Simulation summary

Within HSE06@PBE, Al₂Ga₃InN₆ (space group P3m1) (biaxial ε∥ = +1.2%, (0001) plane) is found to have a calculated band gap of 2.0 eV.
TaNbMo2Ir4Si4 (space group Pm) was studied in DFT (PBE), where its calculated band gap equals 0.0 eV.
Mo₃P₅TaW (space group P3m1) was studied in DFT (PBEsol), where its calculated band gap equals 0.0 eV.
PdBr₂ (palladium(II) bromide) (space group C2/c) was studied in GW (G₀W₀@LDA), where its calculated band gap equals 1.5 eV.
Within hybrid DFT (HSE06), VFeP2S6 (space group C2) is found to have a calculated band gap of 2.3 eV.
Within DFT (r2SCAN), GeO₄Sn (space group Cmmm) is found to have a calculated band gap of 1.6 eV.
Within DFT (PBEsol), Al₃CoCuNi (space group Cmcm) (pressure: 3 GPa) is found to have a calculated band gap of 0.0 eV.
InN₄Sc₂Y (space group Cmmm) was studied in PBE0, where its calculated band gap equals 2.6 eV.
Experiment gives unstrained AgInSe2 (chalcopyrite, I-42d) a band gap of 1.24 eV. Within DFT (PBEsol), chalcopyrite AgInSe2 (space group I-42d) (+2% biaxial strain in the (001) plane) is found to have a calculated band gap of 0.0 eV.
Ge₃N₈Si₃ (space group Cc) was studied in HSE06@PBE, where its calculated band gap equals 4.9 eV.
When Br2Cs2I4Sn (alloy, Fm-3m) is measured, the band gap is 1.4 eV (film, from diffuse reflectance spectra). Within HSE06@PBE, Br₂Cs₂I₄Sn (space group Imm2) (uniaxial [001] strain of -1.6%) is found to have a calculated band gap of 1.3 eV.
Within GW (G₀W₀@PBE), AlGa₃P₄ (space group P-4m2) (cell parameters taken from Ga₃AlAs₄) is found to have a calculated band gap of 1.5 eV.
Within DFT (PBEsol), a sheet of MoS2 (on the lattice of MoSe2) is found to have a calculated band gap of 1.0 eV.
Within DFT (LDA), a two-dimensional structure of Br₄HgZn is found to have a calculated band gap of 1.9 eV.
Within hybrid DFT (HSE06), ZrSi2C3 (space group P63mc) is found to have a calculated band gap of 1.3 eV.
A two-dimensional structure of GaSbTe₃ was studied in HSE06@PBE, where its calculated band gap equals 0.4 eV.